## ScMnRh2 (P4/mmm)
PBEsol results
average volume per atom: 14.7 Å3/atom

## In3Ga4SbAs6 (R3m), +2% biaxial strain in the (0001) plane
PET-OMAD-S (machine-learned potential) results
average volume per atom: 26.7 Å3/atom

## orthorhombic Al3CuIr4 (Pmmm)
r2SCAN results
average volume per atom: 13.3 Å3/atom

## SnCd4Se4Te (R3m), +1.6% biaxial strain in the (0001) plane
PBEsol results
average volume per atom: 24.3 Å3/atom

## Ge7Si2C3 (P3m1)
r2SCAN results
average volume per atom: 16.4 Å3/atom

## tetragonal Au2BeSiTe4 (I-42m)
AM05 results
average volume per atom: 27.3 Å3/atom

## 8H-ZnS (P63mc), -2.4% biaxial strain in the (11-20) plane
r2SCAN results
average volume per atom: 19.0 Å3/atom
lab value: unstrained ZnS (8-layer polytype, P63mc): volume = 19.71 Å³/atom (diffraction)

## orthorhombic AgNb6Pd3 (Amm2)
r2SCAN+SOC results
average volume per atom: 17.0 Å3/atom

## monoclinic C4SiSn5 (Cm), at p = 4 GPa
PBEsol results
average volume per atom: 16.3 Å3/atom

## double perovskite tricalcium tungstate
r2SCAN results
average volume per atom: 13.0 Å3/atom
lab value: volume = 12.91 Å³/atom (diffraction)

## tetragonal bismuth oxyselenide (I4/mmm), uniaxially strained by -0.8% along [100]
r2SCAN results
average volume per atom: 18.6 Å3/atom
lab value: unstrained Bi2O2Se (I4/mmm): volume = 18.49 Å³/atom (diffraction)

## trigonal C3N3V2W4 (P3m1)
PBEsol results
average volume per atom: 9.7 Å3/atom

## rhombohedral BaCoCu2 (R-3m)
PET-OMat-S (machine-learned potential) results
average volume per atom: 21.1 Å3/atom

## monoclinic AsSe4Ti (P2/m)
r2SCAN+D3(BJ) results
average volume per atom: 22.7 Å3/atom

## K5CuP2 (R-3m)
PBEsol results
average volume per atom: 28.3 Å3/atom

## monoclinic CaHg4O8Sr3 (Pm)
r2SCAN results
average volume per atom: 15.5 Å3/atom

## tetragonal Rh4Y3Zr (P4/mmm), (001) plane strained biaxially by +1%
PET-OMAD-S (machine-learned potential) results
average volume per atom: 18.9 Å3/atom

## monoclinic AgGaOS (P21/c)
r2SCAN results
average volume per atom: 18.2 Å3/atom

## C2H3N (Cmc21), at 3 GPa
HSE06+D3 results
average volume per atom: 8.4 Å3/atom

## tetragonal PbSe5Zn4 (I-4m2)
PBEsol results
average volume per atom: 24.9 Å3/atom

## NbSnS2Se2 (C2/m)
rVV10 results
average volume per atom: 24.3 Å3/atom

## tetragonal CuHfSc2 (P4/mmm)
WC results
average volume per atom: 19.4 Å3/atom

## hexagonal vanadium monoselenide (P63/mmc)
r2SCAN results
remark: not the ground state
average volume per atom: 19.3 Å3/atom
lab value: volume = 16.59 Å³/atom (diffraction)

## orthorhombic Co5RuW2 (Amm2), uniaxially strained by +1.5% along [010]
r2SCAN results
average volume per atom: 11.9 Å3/atom

## orthorhombic Cd3MgTe4 (Fmm2)
PBEsol results
average volume per atom: 34.1 Å3/atom

## trigonal Cu2Ga2HfZr (P-3m1)
PBEsol results
average volume per atom: 15.9 Å3/atom

## orthorhombic CrSbZr (Pnma), uniaxially strained by +1.6% along [010]
r2SCAN results
average volume per atom: 20.0 Å3/atom

## tetragonal AgBaO4P (P-42c)
HSE06 results
average volume per atom: 19.9 Å3/atom

## rhombohedral CoMn5Ni (R3m), (0001) plane strained biaxially by +1%
HSE06 results
average volume per atom: 10.3 Å3/atom

## monoclinic Co4Hf8Sb3Sn (Cm)
r2SCAN results
average volume per atom: 19.3 Å3/atom

## alpha-oxygen, C2/m before relaxation
HSE06+D3(BJ) results
average volume per atom: 18.7 Å3/atom

## Pb2STe (Fddd), I41/amd order
r2SCAN results
average volume per atom: 31.0 Å3/atom